| Formula | Space group | Theory | Volume per atom [Å^3/atom] | lab value |
|---|---|---|---|---|
| L11 CoPt | R-3m | GGA-PBEsol | 13.0 | CoPt (P4/mmm): volume = 13.34 Å³/atom (diffraction) |
| CsCl-type TiZn | - | GGA-PBEsol | 14.9 | - |
| wurtzite InP | P63mc | GGA-PBE | 26.4 | InP (F-43m): volume = 25.27 Å³/atom (diffraction) |
| Sb6STe8 | C2/m, No. 12 | PET-OMat-S+D3(BJ) (machine-learned potential) | 30.8 | - |
| SrCa5 | C2/m, No. 12 | PET-OMat-S (machine-learned potential) | 44.1 | - |
| Zn2SSe | R3m | GGA-PBEsol | 20.8 | - |
| Ca4Si5Ge3 | R3m | PET-OMat-S (machine-learned potential) | 23.3 | - |
| Hf2N2O | Cm, No. 8 | MACE-MPA-0+D3(BJ) (machine-learned potential) | 11.7 | - |